Computed values

According to r2SCAN+rVV10, AlCd₂AsCl₄ (I4₁/a) has a magnetic moment of 0.00 μB per atom.
In experiments on CuTe (Pmmn), the volume is 22.45 Å³/atom (diffraction). At the r2SCAN+rVV10 level, CuTe (P3m1) shows a cell volume per atom of 23.3 Å³ per atom.
According to r2SCAN, ZrHfCN(1 1 0) surface (P4/mmm) has a WF of 2.80 eV.
At the r2SCANh level, PtZn₂₆O₂₇ (I4/mmm) shows an E_f of -1.49 eV atom⁻¹.
According to HSE06, ZnGe₂Se₃ (Pmmn) has a calculated direct gap E_g^dir of 1.84 eV and a bandgap calculated with spin–orbit coupling (SOC) of 1.54 eV.
According to r2SCAN, HfTmN₂ (P6₃/mmc) has a cell volume per atom of 12.5 Å³ per atom.
At the DD-r2SCANH with spin-orbit coupling level, AlBe₂CuO₄ (P3̄m1) shows an energy by which the lowest direct gap exceeds the band gap with the DD-r2SCANH functional of 0.08 eV.
According to r2SCAN+rVV10, As₄S₂₉ (P1) has a calculated energy band gap of 2.60 eV.
According to r2SCAN, Cu2S (P21) has a magnetic moment of 0.00 μB per atom.
At the r2SCAN level, Ca2Pd2Ga (C2/c) shows a calculated energy band gap of 0.00 eV.
According to r2SCAN+rVV10, CaSr₂O₃(011̄4) surface (P3̄m1) has a surface energy of 0.78 J/m2.
According to r2SCAN+rVV10, the (010) surface of CsCuThTe3 (Cmcm) has a surface energy of 0.33 J/m2.